Simulation summary

Formula & Symmetry & System & Method & Remark & Result & expt. \\
\hline
PbCuTe2 & P4/mmm & - & GGA-PBEsol & - & formation energy 0.08 eV atom⁻¹ & - \\
ZnO & P4$_{2}$/mmc & - & r²SCAN & doubtful & mean density of states in a window of roughly ±0.2 eV centred on E$_{F}$ 0.023 states/eV per atom & - \\
Ca$_{4}$SnPbO$_{8}$ & P2/m & -3% biaxial strain in the (100) plane & mBJ & - & m$_{e}$* 0.73 m0 & - \\
Pb2SbNbO6 & Pmm2 & - & GGA-PBE & - & mean density of states in a window of roughly ±0.2 eV centred on E$_{F}$ 0.212 states/eV per atom & - \\
Sn$_{2}$Ge$_{3}$SiN$_{8}$ & Pm & - & PET-MAD-S 1.6 (machine-learned potential) & - & Debye temperature from elastic wave velocities 487.7 K & - \\
InSe & - & sheet, +1% biaxial strain in its plane & HSE & - & E$_{vac}$ − E$_{CBM}$ 4.36 eV & - \\
SrGa2 & P6/mmm & - & rev-vdW-DF2 & without LO-TO splitting & top zone-centre optical mode 221 cm-1 & - \\
AgCuIn & I4mm & - & MS2 & - & mean density of states in a window of roughly ±0.2 eV centred on E$_{F}$ 0.237 states/eV per atom; Fermi velocity averaged over the Fermi surface 12.11 10⁵ m/s & - \\
AsI$_{3}$ & R$\bar{3}$ & -0.8% uniaxial strain along [1-100] & rev-vdW-DF2 & doubtful & directional harmonic mean hole mass ⟨1/m$_{h}$*⟩⁻¹ 0.858 m0 & - \\
WMo$_{3}$O$_{12}$ & - & sheet & GLLB-SC & - & m$_{e}$* 0.49 m0 & - \\
WMoCuAl$_{5}$ & P4/mmm & - & EAM (force field) & without LO-TO splitting & top zone-centre optical mode 289 cm-1 & - \\
Pd$_{5}$PbGa & R3m & - & GGA-PBEsol & - & formation energy -0.26 eV atom⁻¹ & - \\
Hf$_{7}$NbN$_{8}$ & C2/m & - & GGA-PBEsol & - & density 13.39 g/cm3; average nearest-neighbor distance 2.223 Å; cell length a 10.02 Å; b-axis lattice constant 4.487 Å; length of lattice vector c 8.971 Å; angle β between the conventional lattice vectors a and c 116.7 degrees & - \\
TaRu & R$\bar{3}$m & - & PET-MAD-S 1.6 (machine-learned potential) & - & average volume per atom 16.1 A^3/atom & TaRu (P4/mmm): volume 15.37 Å³/atom (diffraction) \\
BaLaZn$_{2}$Ge$_{2}$ & P$\bar{6}$m2 & - & GGA-PBE & - & formation energy -0.60 eV atom⁻¹ & - \\
beta-Sn$_{3}$N$_{4}$ & - & - & r2SCAN+rVV10 & - & formation energy 0.15 eV atom⁻¹ & - \\